Computed values

According to r2SCAN, a random solid solution of V0.233W0.767B (Cmcm, No. 63) has a cell volume per atom of 10.1 Å^3/atom.
At the r2SCAN level, a random solid solution of Al0.75Zr0.25B2 (P6/mmm, No. 191) shows a cell volume per atom of 9.0 Å^3/atom.
At the r2SCAN level, a random solid solution of Mg0.877Zn0.123O (Fm-3m, No. 225) shows a cell volume per atom of 9.3 Å^3/atom.
According to r2SCAN+rVV10, Y6CN2 (C2/m, No. 12) has a cell volume per atom of 21.6 Å^3/atom.
According to r2SCAN, a random solid solution of Mg2Ge0.971C0.029 (Fm-3m, No. 225) has a cell volume per atom of 21.3 Å^3/atom.
At the r2SCAN level, a random solid solution of ZrO1.5S0.5 (P21/c, No. 14) (remark: The cell didn't keep the structure that is given, since its atoms moved up to 1.5 Å from their sites, so its values are those of a distorted form) shows a cell volume per atom of 14.3 Å^3/atom.
Measurements on Nb3B3C (Cmcm) find a volume of 10.47 Å³/atom (diffraction). At the r2SCAN level, Nb3B3C (Cmcm, No. 63) shows a cell volume per atom of 10.5 Å^3/atom.
At the r2SCAN level, a random solid solution of Co1.5Pd0.5MnAl (Fm-3m, No. 225) shows a cell volume per atom of 12.3 Å^3/atom.